compound & symmetry & system & expt. & theory & result \\
\hline
ScGaGeSiO$_{7}$ & P1 & B$_{Ge}$ center, 1 in 4 & - & DFT (PBEsol) & total spin magnetic moment of the cell 1 μ_B; largest local magnetic moment (spin contribution) 0.333 μ_B \\
MgCdSTe & R3m & (11$\bar{2}$0) face, 4.3 Å film & - & RPBE+D3 & computed E$_{g}$^dir 2.667 eV \\
LaB$_{4}$C$_{2}$ & Amm2 & V$_{La}$[0] center, 28-atom cell & - & DFT (PBE) & mean radial shift ⟨Δr⟩ of the defect's first neighbours (negative if inward) -0.016 Å; largest host-atom relaxation distance 0.089 Å \\
Sn2CGe & P3m1 & (11-20) surface, 7.9 Å film & - & PET-MAD-S 1.6 (machine-learned potential) & specific surface energy 0.53 J m⁻² \\
In5P4Sb & R3m & - & - & PET-OMat-S+D3(BJ) (machine-learned potential) & cell volume per atom 27.3 Å³ per atom \\
GeS & R3m & Sb$_{S}$ center, under -3% of biaxial strain in the (0001) plane, 6.25% Sb & - & DFT (PBE) & cell length a 3.684 Å; doped-site bond distance d$_{avg}$, averaged over the 3 nearest neighbours 2.731 Å; lattice volume change on a per-atom basis 7.171 % \\
wurtzite GaN & P63mc & (10-10) surface, 8.3 Å film & electron affinity = 4.06 eV ((10-10) face, scanning tunnelling spectroscopy in vacuum) & DFT (PBE) & electron affinity 3.98 eV \\
zinc blende ZnTe & - & (1 1 0) face, 4.4 Å film & ionisation energy = 5.76 eV ((110) face) & DFT (PBE) & IP 5.40 eV \\